DFT results

Within DFT (r2SCAN), Cr₂MnCuO₆ (P1) is found to have a largest local moment of 2.64 μ_B, a magnetization of 0.97 T, a magnitude of the spin polarisation P at the Fermi energy of 100 % and an energetic preference for ferromagnetism over the lowest-lying alternative ordering of 7 meV per magnetic atom. Within r²SCAN+rVV10, CrSiF₆ (P-1) is found to have a largest local moment of 3.17 μ_B, a magnetization of 0.52 T and an energetic preference for ferromagnetism over the lowest-lying alternative ordering of 0.0 meV per magnetic atom. Within r²SCAN+U, Cr₂Ni₃O₈ (R-3m) (remark: the magnetic order is undecided) is found to have a largest local moment of 1.67 μ_B, a magnetization of 0.34 T, a magnitude of the spin polarisation P at the Fermi energy of 100 % and an energetic preference for ferromagnetism over the lowest-lying alternative ordering of -1.5 meV per magnetic atom. Within r²SCAN+U+rVV10, Mn₄NCl₅ (C222) is found to have a largest local moment of 3.89 μ_B, a magnetization of 0.00 T and an energetic preference for ferromagnetism over the lowest-lying alternative ordering of -130 meV per magnetic atom. Cr₃Mg₂Li₃O₈ (F222) was studied in r²SCAN+U, where its largest local moment equals 2.43 μ_B, its magnetization equals 0.00 T and its energetic preference for ferromagnetism over the lowest-lying alternative ordering equals -32 meV per magnetic atom. CoTl₂O₃ (P2₁) was studied in r²SCAN+U, where its largest local moment equals 2.47 μ_B, its magnetization equals 0.00 T and its energetic preference for ferromagnetism over the lowest-lying alternative ordering equals -26 meV per magnetic atom. Within DFT (r2SCAN), CuFeSeS (Cmm2) is found to have a largest local moment of 3.22 μ_B, a magnetization of 0.00 T and an energetic preference for ferromagnetism over the lowest-lying alternative ordering of -413 meV per magnetic atom. Within DFT (r2SCAN), MnPt₂Si (I4/mmm) is found to have a largest local moment of 3.89 μ_B, a magnetization of 0.00 T, a magnitude of the spin polarisation P at the Fermi energy of 0.0 % and an energetic preference for ferromagnetism over the lowest-lying alternative ordering of -29 meV per magnetic atom. V₂Co₃O₈ (R-3m) was studied in PBE+U, where its largest local moment equals 2.56 μ_B, its magnetization equals 0.71 T and its energetic preference for ferromagnetism over the lowest-lying alternative ordering equals 1 meV per magnetic atom. Heusler GaMnRu₂ (Fm-3m) was studied in DFT (r2SCAN), where its largest local moment equals 3.02 μ_B, its magnetization equals 0.00 T, its magnitude of the spin polarisation P at the Fermi energy equals 0.0 % and its energetic preference for ferromagnetism over the lowest-lying alternative ordering equals -47 meV per magnetic atom. Within DFT (r2SCAN), ScEuO₃ (R3c) is found to have a largest local moment of 5.96 μ_B, a magnetization of 1.07 T and an energetic preference for ferromagnetism over the lowest-lying alternative ordering of 5 meV per magnetic atom. Within r²SCAN+U, FeSrO₄ (I4₁/a) is found to have a largest local moment of 1.43 μ_B, a magnetization of 0.00 T and an energetic preference for ferromagnetism over the lowest-lying alternative ordering of -7.5 meV per magnetic atom. Within r²SCAN+U, CoYI₄F (P-42c) (remark: the magnetic order is undecided) is found to have a largest local moment of 2.62 μ_B, a magnetization of 0.00 T and an energetic preference for ferromagnetism over the lowest-lying alternative ordering of 0.0 meV per magnetic atom. CrPS₃ (P31m) was studied in DFT (r2SCAN), where its largest local moment equals 2.72 μ_B, its magnetization equals 0.00 T and its energetic preference for ferromagnetism over the lowest-lying alternative ordering equals 0.0 meV per magnetic atom. CrAl₂FeO₆ (R3) was studied in DFT (r2SCAN), where its largest local moment equals 3.83 μ_B, its magnetization equals 0.25 T and its energetic preference for ferromagnetism over the lowest-lying alternative ordering equals -120 meV per magnetic atom. MnCaGe (P-62m) was studied in DFT (r2SCAN) (remark: the magnetic order is undecided), where its largest local moment equals 4.20 μ_B, its magnetization equals 0.00 T, its magnitude of the spin polarisation P at the Fermi energy equals 0.0 % and its energetic preference for ferromagnetism over the lowest-lying alternative ordering equals -152 meV per magnetic atom. In experiments on MnCaGe (P4/nmm), the ordered moment is 3.8 μB (powder, for Mn, neutron diffraction). AuFe₂CuTe₄ (I-42m) was studied in DFT (r2SCAN), where its largest local moment equals 3.35 μ_B, its magnetization equals 0.00 T and its energetic preference for ferromagnetism over the lowest-lying alternative ordering equals -308 meV per magnetic atom. NaSrFe2O6 (Fm-3m) was studied in DFT (r2SCAN), where its largest local moment equals 2.94 μ_B, its magnetization equals 0.86 T and its magnitude of the spin polarisation P at the Fermi energy equals 47 %. BaNiSiO4 (Pna21) was studied in r²SCAN+U, where its largest local moment equals 1.67 μ_B, its magnetization equals 0.00 T and its energetic preference for ferromagnetism over the lowest-lying alternative ordering equals -9 meV per magnetic atom. ZnCuKF₆ (Imma) was studied in DFT (r2SCAN), where its largest local moment equals 1.17 μ_B, its magnetization equals 0.00 T and its energetic preference for ferromagnetism over the lowest-lying alternative ordering equals -81 meV per magnetic atom. GdKSiS₄ (P2₁) was studied in DFT (r2SCAN) (remark: the magnetic order is undecided), where its largest local moment equals 6.98 μ_B, its magnetization equals 0.00 T and its energetic preference for ferromagnetism over the lowest-lying alternative ordering equals 0.0 meV per magnetic atom. Within DFT (r2SCAN), hollandite Cr₄RbO₈ is found to have a largest local moment of 1.95 μ_B, a magnetization of 0.74 T, a magnitude of the spin polarisation P at the Fermi energy of 100 % and an energetic preference for ferromagnetism over the lowest-lying alternative ordering of 25 meV per magnetic atom. Within DFT (r2SCAN), GaMn₂NbTi (I4mm) (remark: the magnetic order is undecided) is found to have a largest local moment of 3.19 μ_B, a magnetization of 0.42 T, a magnitude of the spin polarisation P at the Fermi energy of 5 % and an energetic preference for ferromagnetism over the lowest-lying alternative ordering of 17 meV per magnetic atom. MnAc₂O₄ (I4/mmm) was studied in r²SCAN+rVV10, where its largest local moment equals 3.96 μ_B, its magnetization equals 0.00 T and its energetic preference for ferromagnetism over the lowest-lying alternative ordering equals -18 meV per magnetic atom.